DFT results

1. cubic Ta$_{7}$Co [Im-3m]: vdW-DF-C09 density of states N(E) averaged over approximately E$_{F}$ ± 0.2 eV 1.061 states/eV per atom
2. C2H6S2 [P212121], +3% shear strain between [100] and [010]: HISS calculated band gap 5.9 eV
3. tetragonal FePt$_{4}$Zn [P4/mmm]: rev-vdW-DF2 net magnetic moment μ 0.6 μB per atom
4. orthorhombic CoPt$_{2}$Ni$_{3}$GeSi$_{5}$ [Pmm2]: MACE-MPA-0 (machine-learned potential) E$_{f}$ -0.4 eV/atom
5. monoclinic AgSnZnMnSe$_{4}$ [C2], spin spiral, turn angle 120°: PBEsol net magnetic moment μ 0.0 μB per atom
6. tetragonal Pt$_{5}$Sn$_{2}$ [P4/mmm]: HISS K$_{0}$ 204 GPa
7. trigonal magnesium niobate [P-31m]: RPA@r2SCAN E$_{f}$ -2.8 eV/atom [measured: MgNb2O6 (Pbcn): formation enthalpy -2576 kJ/mol (powder, DSC heat of reaction of MgO with Nb2O5)]
8. monoclinic ordered BeHg$_{0.5}$Zn$_{0.5}$S$_{2}$ [Cm]: MACE-MPA-0 (machine-learned potential) volume 19 A^3/atom
9. orthorhombic Cu$_{2}$SiTe$_{3}$ [Imm2], under 2 GPa: r2SCAN+rVV10+SOC density of states N(E) averaged over approximately E$_{F}$ ± 0.2 eV 0.109 states/eV per atom
10. tetragonal InSn$_{3}$ [I-42d]: MACE-MPA-0 (machine-learned potential) (remark: without LO-TO splitting) highest Γ-point phonon frequency 125 cm⁻¹
11. monoclinic PdSBr [C2/m], ε$_{biax}$ = +3% in the (001) plane: GW (G₀W₀@PBE) calculated smallest direct gap 1.813 eV
12. trigonal SnPt$_{2}$S$_{3}$Se$_{3}$ [P3m1], under biaxial strain of -2.4% in the (0001) plane, other dimensions fixed: r2SCAN+D3(BJ)-ATM hole eff. mass (directional harmonic avg.) 0.826 mₑ, strain-induced change in total energy 17.51 meV per atom, mean in-plane normal stress in the tension-positive convention -5.679 GPa
13. Cs2UO4 [I4/mmm]: PBEsol E$_{f}$ -2.7 eV/atom [measured: formation enthalpy -1928.5 kJ/mol, or -2.8554 eV/atom (powder, 298.15 K, from HF cycle, solution calorimetry)]
14. rhombohedral AlB$_{4}$NP$_{4}$ [R3m], under 20 GPa: PBEsol volume 10 A^3/atom
15. Ba2AlPbS6 [P4/mmm]: r²SCAN density 4.608 g/cc, average nearest-neighbor distance ⟨d$_{NN}$⟩ 2.627 Å, lattice parameter a 5.032 Å, unit-cell parameter c 9.980 Å, avg. NN distance at the Al site (2 neighbors) 2.267 Å
16. monoclinic ordered Ge$_{0.75}$Sn$_{0.25}$S$_{0.25}$Se$_{0.75}$ [Cm]: PBEsol volume 22 A^3/atom
17. triclinic Ag$_{5}$Cd$_{2}$ [P-1]: r²SCAN volume 18 A^3/atom
18. orthorhombic Na$_{2}$H$_{11}$PO$_{8}$ [Pmn2$_{1}$], uniaxial [100] strain of +1.5%: r2SCAN+D3(BJ) softest optical mode frequency at q = 0 (negative if unstable) 55.38 cm⁻¹
19. Ga2Si2O7 [C2/m], -3.6% uniaxial strain along [001], other dimensions held: HSE06 calculated band gap 5.9 eV
20. trigonal tellurium [P3$_{1}$21], uniaxial [0001] strain of +1.2%: PBEsol+D3 (remark: doubtful: it relaxed to a cell whose proportions differ from the given one's by over 8%) volume 31 A^3/atom [measured: unstrained Te (P3121): volume 33.99 Å³/atom (diffraction)]
21. rock salt indium(III) phosphide [Fm-3m], under 1 GPa: MACE-MPA-0 (machine-learned potential) volume 21 A^3/atom [measured: InP (F-43m) at ambient pressure: volume 25.41 Å³/atom (diffraction)]
22. Nb2Co7 [C2/m], -0.8% biaxial strain in the (100) plane: r²SCAN density of states N(E) averaged over approximately E$_{F}$ ± 0.2 eV 1.178 states/eV per atom, spin polarisation in the vicinity of the Fermi level -49.23 %, maximum spin magnetic moment on a single atom 1.531 μ_B
23. monoclinic Ag$_{2}$CuIn$_{2}$ [C2/m]: PET-OMat-S (machine-learned potential) isotropic shear modulus μ (Hill approximation) 15.23 GPa, Young's modulus E in the Hill approximation 42.70 GPa, ν$_{VRH}$ 0.402, polycrystalline longitudinal sound velocity 3.217 km/s, shear sound speed (polycrystalline) 1.304 km/s, θ$_{D}$^el 165.1 K
24. C14H10Cl4FeO2S7 [P-1]: TASK calculated band gap 0.5 eV
25. hexagonal ScFeSb [P6$_{3}$mc]: PBEsol E$_{f}$ -0.5 eV/atom
26. cubic TlCuF$_{3}$ [Pm-3m]: r²SCAN density of states N(E) averaged over approximately E$_{F}$ ± 0.2 eV 0.208 states/eV per atom, spin polarisation in the vicinity of the Fermi level -100 %, isotropic shear modulus μ (Hill approximation) 27.42 GPa, Young's modulus E in the Hill approximation 74.69 GPa, elastic tensor component C$_{11}$ 113.3 GPa, elastic tensor component C$_{12}$ 78.50 GPa
27. triclinic C$_{26}$H$_{17}$F$_{2}$NO$_{4}$ [P-1], under 6 GPa: HISS calculated smallest direct gap 3.732 eV
28. orthorhombic trimanganese carbide [Pnma]: PBEsol E$_{f}$ -0.2 eV/atom [measured: formation enthalpy -15.1 kJ/mol (298 K)]
29. Mo5Ni6Al [Immm]: PBEsol density 9.394 g/cc, average nearest-neighbor distance ⟨d$_{NN}$⟩ 2.566 Å, lattice parameter a 3.695 Å, lattice constant b 7.429 Å, unit-cell parameter c 11.06 Å, avg. NN distance at the Mo site (12 neighbors) 2.618 Å
30. L12 FePd$_{3}$ [Pm-3m], FM ordering: PBEsol density of states N(E) averaged over approximately E$_{F}$ ± 0.4 eV 1.043 states/eV per atom, spin polarisation in the vicinity of the Fermi level -51.13 %, maximum spin magnetic moment on a single atom 3.244 μ_B [measured: FePd3 (Cu3Au type, Pm-3m): ordered moment 2.86 μB (for Fe)]
31. rhombohedral molybdenum diselenide [R-3m]: rev-vdW-DF2 volume 20 A^3/atom
32. anatase (titania), ε$_{biax}$ = -2% in the (001) plane: GFN1-xTB (tight binding) strain-induced change in total energy 5.577 meV per atom, mean in-plane normal stress in the tension-positive convention -4.366 GPa